DFT results

HSE06@PBE gives InAl2GaO6 [R3] a calculated minimum direct band gap of 5.032 eV. DFT-PBE predicts that MgZn [P63/mmc, No. 194] has a unit-cell parameter a of 5.302 Å, a cell parameter along the c axis of 8.984 Å, a ρ_calc of 4.086 g/cm^3, a mean nearest-neighbour (NN) spacing of 2.783 Å, a smallest first-neighbour distance of zinc of 2.572 Å and a distance from zinc to the furthest atom in its first coordination sphere of 2.744 Å. PET-OMat-S (machine-learned potential) gives Hf5SiN8 [I-4, No. 82] an elastic stiffness c11 of -544.4 GPa, an elastic stiffness c12 of 829.1 GPa, an elastic stiffness c13 of 47.77 GPa, an elastic stiffness c33 of 186.8 GPa and an elastic stiffness c44 of 61.35 GPa. r²SCAN+rVV10 predicts that WMoS4 [P-6m2, No. 187] (+1% biaxial strain in the (0001) plane) has a calculated minimum direct band gap of 1.470 eV. In the lab, unstrained WMoS4 (alloy, P63/mmc) shows a smallest direct gap of 1.92 eV (80 K, reflectance).